| Compound | Symmetry | Case | Theory | Remark | Result | observed |
|---|---|---|---|---|---|---|
| monoclinic CsIBr6 | C2/m, monoclinic | - | DFT (r2SCAN) | - | ρ 3.730 g/cm³; average distance from each atom to its closest neighbor 2.656 Å; lattice parameter a 9.058 Å; b-axis length 11.66 Å; unit-cell parameter c 6.512 Å; cell angle beta (conventional cell) 107.0 degrees | - |
| cubic Ca6HfS8 | Fm-3m, cubic | uniaxially strained by -1.5% along [111] | WC | - | orientationally averaged effective hole mass (harmonic average) 0.617 m₀ | - |
| monoclinic C6Br4O6Ru2 | C2/m, monoclinic | - | r2SCAN+D3(BJ)-ATM | - | calculated minimum direct band gap 2.629 eV | - |
| trigonal Eu2H3F | P-3m1, trigonal | - | hybrid DFT (HSE06) | - | E_f -1.38 eV/atom | - |
| tetragonal Mg4As2N | I4/mmm, tetragonal | - | TM | - | density of states within about 0.2 eV of the Fermi energy 0.492 states/eV per atom | - |
| triclinic C16H14IN3S2 | P1, triclinic | at 3 GPa | r2SCAN+D3(BJ) | - | calculated energy gap 2.63 eV | - |
| trigonal LiGeBiSe3 | P3m1, trigonal | - | DFT (r2SCAN) | - | mean atomic volume 24.0 Å³/atom | - |
| GaBr2I | C2/m | - | rev-vdW-DF2 | doubtful | orientationally averaged effective hole mass (harmonic average) 0.869 m₀ | - |
| monoclinic WAs2 (tungsten diarsenide) | C2/m, monoclinic | - | TM | - | density of states within about 0.2 eV of the Fermi energy 0.388 states/eV per atom | - |
| trigonal Mg3Pd4Ga2 | P-3m1, trigonal | (0001) biaxial strain, ε = -1.2% | hybrid DFT (HSE06) | - | density of states within about 0.2 eV of the Fermi energy 0.296 states/eV per atom; average in-plane normal stress (+ tensile, − compressive) -2.991 GPa | - |
| tetragonal UFe4C4 | I4/m, tetragonal | - | hybrid DFT (HSE06) | doubtful | E_f 0.26 eV/atom | - |
| Li2PtH6 | Fm-3m | -2% uniaxial strain along [110] | hybrid DFT (HSE06) | - | ρ 4.891 g/cm³; average distance from each atom to its closest neighbor 1.780 Å; shortest H nearest-neighbour distance 1.628 Å; first-shell H bond distance (max.) 1.629 Å; average transverse strain 0.373 % | - |
| hexagonal HfPdP | P-62m, hexagonal | - | hybrid DFT (HSE06) | - | density of states within about 0.2 eV of the Fermi energy 0.406 states/eV per atom | - |
| triclinic C12H4N2Se2 | P-1, triclinic | - | HSE06+D3(BJ) | - | calculated energy gap 1.01 eV | - |
| rhombohedral NaAlS2 | R3m, rhombohedral | - | vdW-DF-C09 | doubtful: it includes the strain energy of another functional's geometry | E_f -1.31 eV/atom | - |
| cubic ReSTe | F-43m, cubic | uniaxially strained by +1.5% along [110] | PET-OMAD-S (machine-learned potential) | - | mean atomic volume 21.2 Å³/atom | unstrained ReSTe (F-43m): volume 21.11 Å³/atom (296 K, diffraction) |
| tetragonal SbAlPAs | I41md, tetragonal | - | PET-MAD-S 1.6 (machine-learned potential) | - | mean atomic volume 20.3 Å³/atom | - |
| chalcopyrite magnesium silicon phosphide | - | - | hybrid DFT (HSE06) | - | conduction-band effective mass 0.34 m₀ | - |
| B2AsSb | R3m | - | DFT (r2SCAN) | - | elastic modulus C33 294.9 GPa; elastic modulus C44 97.90 GPa; νH 0.153; Vickers hardness predicted by an empirical model 16.14 GPa; aggregate compressional wave velocity VP 6.766 km s⁻¹; isotropic aggregate VS 4.331 km s⁻¹ | - |
| monoclinic HfSnGe2O8 | C2/m, monoclinic | - | DFT (r2SCAN) | - | lattice parameter a 9.233 Å; b-axis length 6.095 Å; unit-cell parameter c 4.613 Å; ρ 7.299 g/cm³; average distance from each atom to its closest neighbor 1.927 Å; cell angle beta (conventional cell) 90.94 degrees | - |
| ZnO | P3m1 | +3.6% biaxial strain in the (0001) plane | M08-HX | - | calculated energy gap 5.74 eV | unstrained ZnO (hexagonal): band gap 3.3 eV (4 K, direct) |
| SrAg5 | F-43m | - | DFT (r2SCAN) | - | density of states within about 0.2 eV of the Fermi energy 0.463 states/eV per atom; modulus of rigidity (Hill average) 14.60 GPa; Young's modulus (Voigt–Reuss–Hill average) 40.94 GPa; elastic modulus C11 86.47 GPa; elastic modulus C12 61.79 GPa; elastic modulus C44 16.33 GPa | - |
| hexagonal Al3Y3AgCuCd | P-6, hexagonal | - | PET-MAD-S 1.6 (machine-learned potential) | - | bulk modulus 71 GPa | - |
| monoclinic SnHg5Se3TeS2 | Cm, monoclinic | - | DFT (PBEsol) | - | E_f -0.21 eV/atom | - |
| Ba3Ti2O7 | Imm2 | - | SG4 | - | mean atomic volume 14.0 Å³/atom | - |
| rhombohedral Ti7Mo6 | R-3m, rhombohedral | (0001) biaxial strain, ε = +1.5% | MACE-MPA-0 (machine-learned potential) | - | strain-induced change in total energy 6.402 meV/atom; average in-plane normal stress (+ tensile, − compressive) 3.924 GPa | - |
| trigonal Pb5SnSe6 | P-3m1, trigonal | (11-20) biaxial strain, ε = +2% | hybrid DFT (HSE06) | - | calculated minimum direct band gap 0.627 eV; strain-induced change in total energy 6.657 meV/atom; average in-plane normal stress (+ tensile, − compressive) 1.815 GPa | - |
| cubic TiZn7 | Fm-3m, cubic | - | PET-OMAD-S (machine-learned potential) | - | lowest optical phonon frequency at Γ (imaginary shown as negative) 43.78 cm-1 | - |
| tetragonal VPd6In | P4/mmm, tetragonal | - | MACE-MPA-0 (machine-learned potential) | - | lowest optical phonon frequency at Γ (imaginary shown as negative) 93.08 cm-1 | - |
| monoclinic FeOBr (iron oxybromide) | P2/c, monoclinic | - | B1WC | - | net spin moment 0.00 μB/atom | - |
| ZrO2 | Pca21 | - | DFT (r2SCAN) | - | orientationally averaged effective hole mass (harmonic average) 1.930 m₀ | - |
| monoclinic In4Se3S2 | C2/m, monoclinic | - | hybrid DFT (HSE06) | doubtful: it includes the strain energy of another functional's geometry | E_f -0.54 eV/atom | - |